Computed values

Within PBEsol, orthorhombic CrNb5 [Cmmm] (P = 10 GPa) (remark: without LO-TO splitting) is found to have a top optical phonon of 267 cm-1. tetragonal B2FeRhSr [I-4m2] was studied in r2SCAN (remark: doubtful: a missing or small moment may come from starting with too little spin, or none), where its volume equals 15.3 Å³/atom. monoclinic Cd2MgSSeTe [Cm] (+3% (001) biaxial strain, out-of-plane dimension fixed) was studied in r2SCAN, where its lowest optical phonon at the zone centre (negative if imaginary) equals 50.78 cm⁻¹. tetragonal H [I4/mmm] (P = 2 GPa) was studied in HSE06+BSE, where its binding energy of the lowest direct exciton equals 2.421 eV, its energy of the lowest bright exciton equals 7.971 eV and its refractive index at 589 nm with excitons equals 1.521. In experiments on H2 (P63/mmc) at ambient pressure, the refractive index is 1.13 (at 514 nm, 4.4 K). GaAlB2P4 [Amm2] was studied in HISS+SOC, where its volume equals 15.5 Å³/atom. Within r2SCAN, CsGaPH [P3m1] is found to have a hole mass (harmonic mean over directions) of 0.685 m_e. tetragonal O8PVY2 [I-4m2] was studied in LDA (remark: doubtful: it includes the strain energy of another functional's geometry), where its energy of formation equals -3.33 eV/atom. Ca2FeAgO6 [R-3] was studied in r2SCAN (remark: without LO-TO splitting), where its top optical phonon equals 591 cm-1. Within PBEsol, orthorhombic Mn7S3Te4 [Imm2] (fixed Zn7S3Te4 cell) is found to have a lowest optical phonon at the zone centre (negative if imaginary) of 25.30 cm⁻¹. rhombohedral AlGaI6Sn [R3] ([1-100] axis strained uniaxially by -0.5%) was studied in r2SCAN+D3(BJ) (remark: without LO-TO splitting), where its top optical phonon equals 375 cm-1. Within PBEsol, tetragonal CuFe2MnNi6Pt2 [I4mm] is found to have an energy of mixing from MnFePtNi3 and CuFePtNi3 in the P4mm structure of -26.03 meV/atom, a Poisson's ratio (Hill average) of 0.311, a longitudinal speed of sound in a polycrystal of 5.385 km/s, a transverse speed of sound in a polycrystal of 2.818 km/s and an elastic Debye temperature of 413.6 K. orthorhombic CaGe4Ir4Sr [Cmmm] was studied in BEEF-vdW, where its density of states within about 0.2 eV of the Fermi level equals 0.279 states/eV per atom.